{"compound": "Al3Ga2AsSb4", "space_group": "#8", "system": "+2% uniaxial strain along [010]", "method": "HSE06", "volume [Å³/atom]": 28}
{"compound": "Cs2SF2Br4", "space_group": "#139", "method": "GGA-PBEsol", "volume [Å³/atom]": 31}
{"compound": "Sc3YLi4Te8", "space_group": "#12", "method": "HSE06", "volume [Å³/atom]": 26}
{"compound": "Cu2Pt2Co", "space_group": "#164", "system": "-1.2% uniaxial strain along [0001]", "method": "GGA-PBEsol", "volume [Å³/atom]": 13}
{"compound": "Sn2CdSe2Te", "space_group": "#139", "method": "LDA", "volume [Å³/atom]": 26}
{"compound": "YRu3B2", "space_group": "P6/mmm", "method": "PET-OMat-S (machine-learned potential)", "volume [Å³/atom]": 13, "experiment": "volume 13.13 Å³/atom (diffraction)"}
{"compound": "MnPdCoFe3", "space_group": "#156", "system": "at 20 GPa", "method": "MACE-MPA-0 (machine-learned potential)", "volume [Å³/atom]": 11}
{"compound": "Hg2Cd6S7Se", "space_group": "P3m1", "system": "+1% biaxial strain in the (11-20) plane", "method": "r²SCAN", "volume [Å³/atom]": 26}
{"compound": "Ga4AlB3Sb8", "space_group": "Pmm2", "method": "PET-OMat-S (machine-learned potential)", "volume [Å³/atom]": 25}
{"compound": "Sn3GeSi8", "space_group": "Cm", "system": "-0.75% uniaxial strain along [001]", "method": "GGA-PBEsol", "volume [Å³/atom]": 25}
{"compound": "NiAs-type ScTe", "space_group": "#194", "system": "-1.5% biaxial strain in the (10-10) plane", "method": "r²SCAN", "volume [Å³/atom]": 25}
{"compound": "Pt3Se4Te2", "space_group": "Cm", "system": "at 4.5 GPa", "method": "rev-vdW-DF2", "volume [Å³/atom]": 21}
{"compound": "Nb3LiO8", "space_group": "#14", "method": "MACE-MPA-0 (machine-learned potential)", "volume [Å³/atom]": 12, "experiment": "volume 11.40 Å³/atom (diffraction)"}
{"compound": "Zn2CdBa", "space_group": "#160", "method": "r²SCAN+SOC", "volume [Å³/atom]": 27}
{"compound": "wolframite-type MoMgO4", "space_group": "#13", "method": "PET-MAD-S 1.6 (machine-learned potential)", "volume [Å³/atom]": 11, "experiment": "MoMgO4 (C2/m): volume 13.23 Å³/atom (293 K, diffraction)"}
{"compound": "TaRh2", "space_group": "Immm", "method": "r²SCAN", "volume [Å³/atom]": 15}
{"compound": "WV2SiGe5", "space_group": "#1", "system": "-2.4% uniaxial strain along [010]", "method": "r²SCAN", "volume [Å³/atom]": 14}
{"compound": "AuNb", "space_group": "#62", "method": "GGA-PBEsol", "volume [Å³/atom]": 17}
{"compound": "HfSn2GeO8", "space_group": "Cmmm", "method": "MACE-MPA-0 (machine-learned potential)", "volume [Å³/atom]": 12}
{"compound": "CuGeF4", "space_group": "#15", "system": "at 3 GPa", "method": "HSE06", "volume [Å³/atom]": 13}
{"compound": "Al2SeSCl2", "space_group": "Pm", "system": "+1.2% uniaxial strain along [010]", "method": "r²SCAN+D3(BJ)", "volume [Å³/atom]": 25}
{"compound": "CuCo2Hf4", "space_group": "#166", "system": "-2.4% uniaxial strain along [0001]", "method": "PET-MAD-S 1.6 (machine-learned potential)", "volume [Å³/atom]": 17}
{"compound": "ZnCd5STe5", "space_group": "#156", "method": "r²SCAN+SOC", "volume [Å³/atom]": 32}
{"compound": "AlHf4C3", "space_group": "#194", "method": "r²SCAN", "volume [Å³/atom]": 15}